crystal, symmetry, system, theory, remark, result, lab value
tetragonal MgZnO2, P4/mmm, ε_biax = +2.4% in the (001) plane, PBEsol on HSE06 bands with spin–orbit coupling, doubtful, "electron mobility at 300 K (mean over directions) 245.6 cm²/(V s); electron mobility at 300 K (in the strained plane, on average) 244.6 cm²/(V s); electron mobility at 300 K (normal to the strained plane) 247.6 cm²/(V s)", -
2H-tin(IV) sulfide, -, ε_biax = -1% in the (0001) plane, PBEsol on HSE06 bands with spin–orbit coupling, -, "electron mobility at 300 K (mean over directions) 73.87 cm²/(V s); electron mobility at 300 K (in the strained plane, on average) 80.34 cm²/(V s); electron mobility at 300 K (normal to the strained plane) 60.92 cm²/(V s); hole mobility at 300 K (mean over directions) 12.22 cm²/(V s); hole mobility at 300 K (in the strained plane, on average) 6.923 cm²/(V s); hole mobility at 300 K (normal to the strained plane) 22.82 cm²/(V s)", unstrained SnS2 (P-3m1): electron mobility = 50 cm²/(V s) (single crystal)
zinc-blende CdTe, F-43m, -0.5% biaxial strain in the (001) plane, PBEsol on HSE06 bands with spin–orbit coupling, -, "electron mobility at 300 K (mean over directions) 1303 cm²/(V s); electron mobility at 300 K (in the strained plane, on average) 1303 cm²/(V s); electron mobility at 300 K (normal to the strained plane) 1303 cm²/(V s); hole mobility at 300 K (mean over directions) 104.5 cm²/(V s); hole mobility at 300 K (in the strained plane, on average) 107.5 cm²/(V s); hole mobility at 300 K (normal to the strained plane) 98.39 cm²/(V s)", "unstrained CdTe (F-43m): electron mobility = 1050 cm²/(V s) (295 K), hole mobility = 100 cm²/(V s) (295 K)"
rock-salt strontium sulphide, Fm-3m, external pressure of 2 GPa, PBEsol on HSE06 bands with spin–orbit coupling, -, electron mobility at 300 K (mean over directions) 63.99 cm²/(V s), -